First-principles data

Crystal & Space group & Case & Method & Remark & Result & lab value \\
\hline
Hg1 Te1 & P3221, trigonal & - & r²SCAN+rVV10 & - & average volume per atom 30.8 Å³ per atom & Hg1 Te1 (F-43m): volume = 33.85 Å³/atom (diffraction) \\
Au3 Ca2 Y1 & Cmmm, orthorhombic & (010) surface & RPBE & - & E_ads(N) from RPBE 0.20 eV & - \\
Cu15 Nb4 S20 Ta1 & R3m, rhombohedral & - & r²SCAN & - & formation energy -0.72 eV atom⁻¹ & - \\
Fe1 Ga1 Nb4 & P4/mcc, tetragonal & - & r²SCAN & - & largest local moment 1.96 μB; μ_0M_s 0.00 T; abs(P(E_F)) 0.00 %; FM stabilisation energy against the most favourable competing order -33 meV per magnetic atom & - \\
Nb8 O39 Sn4 W5 & P4, tetragonal & (100) surface & r²SCAN & may be polar & surface energy γ 1.04 J m-2 & - \\
Mg2Co2SnGe & P4/nmm & - & r²SCAN & - & formation energy -0.11 eV atom⁻¹ & - \\
Cd2 S4 Sn1 & I-4, tetragonal & - & HSE06+D3 & - & average volume per atom 24.4 Å³ per atom & - \\
Bi3 O6 Sr2 & Imm2, orthorhombic & - & HSE & - & calculated bandgap 1.84 eV & - \\
C2 N1 Ti3 & P-3m1, trigonal & - & r²SCAN & - & formation energy -1.29 eV atom⁻¹ & - \\
Bi5 Fe10 Mn4 Si4 & Cmmm, orthorhombic & - & r²SCAN & - & formation energy 0.10 eV atom⁻¹ & - \\
B4 Cr5 & P42/mmc, tetragonal & - & GGA-PBEsol & - & calculated bandgap 0.00 eV & - \\
C12 Cu1 N12 Na11 O12 & C2, monoclinic & - & QSGW with the vertex & - & fundamental gap from vertex-corrected quasiparticle self-consistent GW 6.21 eV & - \\
Al3 F11 & C2/m, monoclinic & - & HSE & - & calculated minimum vertical gap between the valence and conduction bands 6.94 eV & - \\
Si1 Ti1 Zr1 & I4/mmm, tetragonal & - & r²SCAN & - & largest local moment 0.67 μB; μ_0M_s 0.00 T; abs(P(E_F)) 0.00 %; FM stabilisation energy against the most favourable competing order -10.2 meV per magnetic atom & - \\
Mg4 Ni3 Pt9 & Pm-3m, cubic & - & BEEF-vdW & - & formation energy -0.45 eV atom⁻¹ & - \\
K1 O3 P1 & P213, cubic & - & r²SCAN & - & calculated density 2.27 g/cm^3; decomposition energy (negative if stable) 30 meV atom⁻¹; cohesive energy 4.97 eV atom⁻¹ & K1 O3 P1 (phase not stated): density = 2.392 g/cm³ \\
Ga5 Ir6 Zn1 & Immm, orthorhombic & (100) surface & r²SCAN & - & molecular H2O adsorption energy (DFT, r2SCAN) -0.37 eV & - \\
Ca3Ga3Ge3O14 & P321 & - & r²SCAN & - & average volume per atom 12.4 Å³ per atom & - \\
NaCa3TaO6 & R-3c & - & r²SCAN & - & net magnetization 0.00 μB per atom & - \\
Hf2 In1 Rh2 & P4/mbm, tetragonal & - & r²SCAN & - & net magnetization 0.00 μB per atom & - \\
Co3 Fe1 Mn4 & Immm, orthorhombic & - & r²SCAN & - & K_0 150 GPa & - \\
Ga1 Mg1 Pd2 & I4/mmm, tetragonal & (114) surface, slab: large & BEEF-vdW, on RPBE's structures & - & energy of adsorption E_ad of hydrogen at the BEEF-vdW level -0.10 eV; CO adsorption energy (BEEF-vdW) -0.57 eV; ΔE_H* − ΔE_CO* (BEEF-vdW) 0.47 eV & - \\
Cu2Sc5Te8 & R-3m & - & rev-vdW-DF2 & - & net magnetization 0.00 μB per atom & - \\
Ga1 Ir1 La2 O6 & P21/c, monoclinic & - & HSE & - & calculated minimum vertical gap between the valence and conduction bands 3.14 eV; bandgap calculated with spin–orbit coupling (SOC) 2.98 eV & - \\